Simulation summary

lithium aluminide (Fd-3m), using the LiIn cell parameters; MACE-MPA-0 (machine-learned potential); frequency of the lowest Γ-point optical mode (negative values denote imaginary frequencies): 155.6 1/cm
alpha-quartz SiO2 (P3121), +2% biaxial strain in the (0001) plane, other dimensions held; BKS (force field) (remark: without LO-TO splitting); highest optical phonon frequency at Γ: 1227 1/cm [expt.: unstrained SiO2 (P3221): highest zone-centre phonon 1157 cm⁻¹ (1.5 K, infrared reflectivity fit)]